compound; space group; system; measured; functional; remark; result
Cu2CdSiSSe3; Cm, #8; -; -; DFT (r2SCAN); -; "hole effective mass (harmonic mean over directions) 0.387 m_0; isotropic shear modulus μ (Hill approximation) 26.89 GPa; VRH Young's modulus 71.57 GPa; Voigt-Reuss-Hill Poisson ratio ν_VRH 0.331; longitudinal sound speed in the polycrystalline material 4.532 km/s"
AgAlO2; P63/mmc, #194; +4.5% shear strain between [0001] and [11-20]; -; DFT-PBEsol; doubtful: two programs disagree under PBEsol; hole effective mass (harmonic mean over directions) 4.939 m_0
LiTaS3; Pnma, #62; -; -; AM05; doubtful; hole effective mass (harmonic mean over directions) 0.608 m_0
Na2H4InO4Br; P4/nmm, #129; on the lattice of Na2H4InO4Cl; -; DFT (r2SCAN); doubtful: two programs disagree under PBEsol; hole effective mass (harmonic mean over directions) 1.331 m_0
CuNCO; Cm, #8; -; -; r2SCAN+rVV10; doubtful; hole effective mass (harmonic mean over directions) 3.539 m_0
Fr2TeCl6; Fm-3m, #225; +2.4% biaxial strain in the (110) plane, other dimensions held; -; DFT (r2SCAN); doubtful; hole effective mass (harmonic mean over directions) 2.684 m_0
Na5NpO6; C2/m, #12; +1.5% biaxial strain in the (100) plane; -; hybrid DFT (HSE06); doubtful; hole effective mass (harmonic mean over directions) 3.281 m_0
MgTiIrAl; F-43m; -; -; mBJ+SOC; -; hole effective mass (harmonic mean over directions) 0.942 m_0
SrYLuF8; C2/c, #15; -; -; DFT-PBEsol; doubtful; hole effective mass (harmonic mean over directions) 4.925 m_0
rhombohedral GeTe; -; -; hole mass = 0.3 m_e (2e+20 carriers per cm³, density-of-states); DFT-PBEsol; -; hole effective mass (harmonic mean over directions) 0.127 m_0
CdBr2; I-42d; -; -; GAM; -; hole effective mass (harmonic mean over directions) 1.234 m_0
InAl3As2P2; Pm; on the lattice of GaAl3As2P2; -; vdW-DF2; -; hole effective mass (harmonic mean over directions) 0.300 m_0
wurtzite InP; P63mc; +0.75% shear strain between [0001] and [1-100]; InP (P63mc): hole mass = 0.25 m_e (nanostructure, in the basal plane, magneto-photoluminescence up to 29 T); r2SCAN+D3(BJ); -; hole effective mass (harmonic mean over directions) 0.207 m_0
LuGaB2O6; R-3, #148; -3% biaxial strain in the (0001) plane; -; DFT-PBEsol; -; "hole effective mass (harmonic mean over directions) 1.646 m_0; elastic strain energy 22.15 meV/atom; average in-plane stress (tensile positive) -11.88 GPa"
MgIn2HfO6; R-3, #148; -; -; GLLB-SC; -; hole effective mass (harmonic mean over directions) 1.979 m_0
C7H6ClN3O4S2; P1; +1.5% biaxial strain in the (001) plane, other dimensions held; -; r2SCAN+D3(BJ)-ATM; doubtful; hole effective mass (harmonic mean over directions) 6.807 m_0
C8H6N2O2S4; P-1, #2; at 1.5 GPa; -; DFT (r2SCAN); -; hole effective mass (harmonic mean over directions) 0.616 m_0
Ba2Ag2ZnO2Se2; I4/mmm, #139; -; -; TASK; -; hole effective mass (harmonic mean over directions) 0.583 m_0
RbKS5; Cm, #8; -; -; DFT (LDA); -; hole effective mass (harmonic mean over directions) 1.458 m_0
C34H20F4O2; P-1, #2; at 3 GPa; -; PBEsol+D3(BJ); doubtful; hole effective mass (harmonic mean over directions) 1.326 m_0
Al2Se3; I41md, #109; -; -; WC; -; hole effective mass (harmonic mean over directions) 0.577 m_0
C8H2F4O4; C2/m; at 4.5 GPa; -; r2SCAN+D4; -; hole effective mass (harmonic mean over directions) 3.941 m_0
RbLaSe2; R-3m, #166; -; -; MS2; -; hole effective mass (harmonic mean over directions) 0.663 m_0
Pb2Hg2S3Te; Amm2, #38; -; -; DFT (r2SCAN); -; hole effective mass (harmonic mean over directions) 1.080 m_0